Simulation summary

| formula | space group | case | observed | theory | volume [Å³ per atom] |
|---|---|---|---|---|---|
| Ti4Co5Ni | P4/mmm, tetragonal | - | - | MACE-MPA-0 (machine-learned potential) | 13 |
| SrCu2O3 | Cmmm, orthorhombic | -3.6% (010) biaxial strain | - | r2SCAN | 13 |
| Cu2TlSe2 | I4/mmm, tetragonal | +2.4% (100) biaxial strain | - | PET-MAD-S 1.6 (machine-learned potential) | 22 |
| Ag5CuSn2 | Pmm2, orthorhombic | -2.4% axial strain in the [100] direction | - | PBE | 19 |
| cubic CsPbBr3 | Pm-3m | -1.5% biaxial strain in the (111) plane | unstrained CsPbBr3 (Pm-3m): volume = 40.45 Å³/atom (diffraction) | PET-OMat-S (machine-learned potential) | 43 |
| ThFe2 | Fd-3m, cubic | - | ThFe2 (I4/mmm): volume = 26.69 Å³/atom (diffraction) | PET-OMat-S (machine-learned potential) | 17 |
| Janus SnSSe | - | - | - | optB88-vdW | 25 |
| C36 NbCo2 | - | - | NbCo2 (Fd-3m): volume = 12.95 Å³/atom (diffraction) | r2SCAN | 12 |
| Ga6AlSb7 | Imm2 | at 6 GPa | - | LAK | 28 |
| Ti2CN | R-3m, rhombohedral | - | - | PBEsol | 10 |
| cobalt disilicide | P6/mmm, hexagonal | - | CoSi2 (Fm-3m): volume = 12.87 Å³/atom (diffraction) | GFN1-xTB (tight binding) | 13 |
| Sc7BN8 | Cmmm, orthorhombic | - | - | PET-OMAD-S (machine-learned potential) | 11 |
| PbFCl-type BaFCl | - | - | volume = 23.56 Å³/atom (diffraction) | vdW-DF2 | 25 |
| SnAl2 | Immm, orthorhombic | -0.8% (010) biaxial strain | - | PBE | 21 |
| monoclinic ZrO2 | P21/c | - | volume = 11.70 Å³/atom (diffraction) | rigid-ion Morse (force field) | 12 |
| TiW2NbC4 | Pmm2, orthorhombic | at 10 GPa | - | LAK | 11 |